PET-OMAD-S (machine-learned potential) predicts that CdHgZn2Se4 in I-4 has a formation energy per atom of -0.5 eV per atom.

Experiment gives ZrSiO4 (I41/amd) a volume of 10.97 Å³/atom (diffraction). PET-OMat-S+D3(BJ) (machine-learned potential) predicts that ZrSiO4 in I-4m2 has a cell volume per atom of 12 Å3/atom.